Experiment gives Ca2InNbO6 (P21/c) a volume of 12.52 Å³/atom (diffraction). Ca2InNbO6 (space group P21/c) was studied in DFT-LDA, where its cell volume per atom equals 12.0 A^3/atom.

In the lab, BaSn2S5 (Pccn) shows a volume of 25.21 Å³/atom (293 K, diffraction). BaSn₂S₅ (space group No. 56) was studied in optB88-vdW, where its cell volume per atom equals 25.8 A^3/atom.

Experimentally, InN (P63mc) has a volume of 15.39 Å³/atom (diffraction). wurtzite InN (space group P63mc) was studied in vdW-DF-cx, where its cell volume per atom equals 15.6 A^3/atom.

In experiments on NaNiO2 (C2/m), the volume is 9.98 Å³/atom (diffraction). O'3-NaNiO₂ (space group No. 12) was studied in RPBE, where its cell volume per atom equals 10.7 A^3/atom.

La3Si2 (space group P4/mbm) was studied in PET-OMATPES (a learned potential that was trained on r²SCAN), at its own relaxed structure and not DFT's, where its cell volume per atom equals 28.1 A^3/atom.

Experimentally, ZrSi (Pnma) has a volume of 17.41 Å³/atom (diffraction). alpha-ZrSi (space group No. 62) was studied in BLYP, where its cell volume per atom equals 18.5 A^3/atom.

Experimentally, NaSbS2 (P-1) has a volume of 23.95 Å³/atom (diffraction). monoclinic NaSbS₂ (space group No. 15) was studied in r²SCAN-L, where its cell volume per atom equals 24.2 A^3/atom.

In experiments on BaZnF4 (Cmc21), the volume is 14.85 Å³/atom (295 K, diffraction). Within MS2, BaZnF₄ (space group No. 36) is found to have a cell volume per atom of 14.8 A^3/atom.

Experiment gives VNi3 (I4/mmm) a volume of 11.14 Å³/atom (diffraction). D022 VNi₃ (space group No. 139) was studied in HSE06 hybrid DFT, where its cell volume per atom equals 10.8 A^3/atom.

B2 IrAl (space group No. 221) was studied in vdW-DF3-opt2, where its cell volume per atom equals 13.5 A^3/atom.

Within optB86b-vdW, Pd₃Si (space group No. 62) is found to have a cell volume per atom of 14.5 A^3/atom.

In the lab, YAl3(BO3)4 (R32) shows a volume of 9.02 Å³/atom (diffraction). YAB (YAl₃(BO₃)₄) was studied in vdW-DF2, where its cell volume per atom equals 9.5 A^3/atom.